Computed values

At the r2SCANh level, MgZn₃O₄ (magnesium zinc oxide) (space group P-43m) shows a calculated smallest direct gap of 2.732 eV. Measurements on MgZn3O4 (alloy, P63mc) find a band gap of 3.83 eV (film, optical absorption).
At the r2SCAN+rVV10 level, digallium pentatelluride (Ga₂Te₅) (space group Cmc2₁) shows a calculated smallest direct gap of 1.001 eV. Measurements on Ga2Te5 (I4/m) find a smallest direct gap of 1.36 eV (film, optical absorption corrected for scattering).
At the RS-DDH level, Zr2Sn2PtS10 (space group P-3m1) (at 1.5 GPa) shows a calculated smallest direct gap of 1.819 eV.
At the HSE06 level, powellite (calcium molybdate) (+2% biaxial strain parallel to (110)) shows a calculated smallest direct gap of 4.823 eV. Experiment gives unstrained CaMoO4 (tetragonal scheelite, I41/a) a band gap of 4.5 eV (single crystal, optical absorption).
According to HSE06, SrZrN₂ (strontium zirconium nitride) (space group R-3m) (+3.6% biaxial strain parallel to (0001)) has a calculated smallest direct gap of 1.713 eV, an energy relative to the unstrained cell of 42.43 meV/atom and a mean in-plane stress, positive in tension of 12.43 GPa.
At the DSH level, K₂AcScSe₄ (potassium actinium scandium selenide) (space group P2/m) (lattice fixed to that of K₂AcYSe₄) shows a calculated smallest direct gap of 3.565 eV.
At the r2SCAN level, LaSeO₃F (space group P-1) (uniaxial strain ∥ [001]: -4.5%, transverse dimensions constant) shows a calculated smallest direct gap of 4.749 eV.
At the r2SCAN level, Sb₃O₄I (space group P4/mmm) shows a calculated smallest direct gap of 1.701 eV.
According to mBJ, Ba₂AlBiO₆ (barium aluminum bismuth oxide) (space group Fm-3m) has a calculated smallest direct gap of 0.727 eV.
At the r2SCAN level, Au3VSe4 (space group P-43m) (-0.75% biaxial strain in the (110) plane) shows a calculated smallest direct gap of 0.899 eV.
According to HSE06, BaYCuS3 (space group Cmcm) (+2.25% shear strain between [001] and [010]) has a calculated smallest direct gap of 2.402 eV, an energy relative to the unstrained cell of 0.344 meV/atom and a shear stress of 0.219 GPa.
At the M06-2X level, rhombohedral bismuth(III) telluride (space group R-3m) (pressure: 6 GPa) shows a calculated smallest direct gap of 2.775 eV. In the lab, Bi2Te3 (R-3m) at ambient pressure shows a smallest direct gap of 0.18 eV.